Calculated properties

Crystal; Symmetry; Case; expt.; Method; Result
Ga2AlN3; P3m1; -; -; DFT-PBE; "lattice parameter a 3.188 angstrom; lattice parameter c 15.52 angstrom; D_calc 5.067 g/cm^3; mean NN distance 1.936 angstrom; shortest Ga–X distance (X in the first shell) 1.953 angstrom; longest Ga–X distance (X = first-shell neighbor) 1.985 angstrom"
tetragonal CsPb2Br5; I4/mcm, no. 140; -; a = 8.48, c = 15.25 Å (body-centered tetragonal, 300 K); DFT-PBE; "lattice parameter a 8.603 angstrom; lattice parameter c 16.07 angstrom; D_calc 5.289 g/cm^3; mean NN distance 3.072 angstrom"
LaBiAl2O6; I-42m, no. 121; -; -; DFT-PBEsol; "lattice parameter a 5.311 angstrom; lattice parameter c 7.610 angstrom; D_calc 7.702 g/cm^3; mean NN distance 2.016 angstrom"
Ru3Ir2Co; C2/m, no. 12; biaxially strained by +1% in the (100) plane; -; DFT-PBEsol; "lattice parameter a 8.775 angstrom; lattice parameter b 2.686 angstrom; lattice parameter c 7.504 angstrom; D_calc 15.56 g/cm^3; mean NN distance 2.611 angstrom; shortest Co–X distance (X in the first shell) 2.601 angstrom"